KRh2P2 (I4/mmm): calculated and measured properties

Lattice constant a
- lab: 3.884 Å (diffraction)
- calculated, PBEsol: 3.879 Å
- calculated, r²SCAN: 3.9 Å

Lattice constant c
- lab: 12.986 Å (diffraction)
- calculated, r²SCAN: 13.13 Å
- calculated, PBEsol: 12.91 Å

Volume
- lab: 19.59 Å³/atom (diffraction)
- calculated, r2SCAN+D3(BJ)-ATM: 19.57 Å³/atom
- calculated, rVV10: 20.27 Å³/atom
- calculated, r²SCAN: 20.01 Å³/atom
- calculated, r2SCAN+SOC: 19.97 Å³/atom
- calculated, PBEsol: 19.4 Å³/atom
- calculated, BEEF-vdW: 20.65 Å³/atom
- calculated, vdW-DF3-opt2: 19.53 Å³/atom
- calculated, LDA: 18.67 Å³/atom
- calculated, WC: 19.44 Å³/atom
- calculated, HSE06: 20 Å³/atom
- calculated, PBE: 20.46 Å³/atom
- calculated, PET-OMAD-S (machine-learned potential): 19.41 Å³/atom
- calculated, PET-MAD-S 1.6 (machine-learned potential): 20.09 Å³/atom
- calculated, r2SCAN+rVV10: 19.57 Å³/atom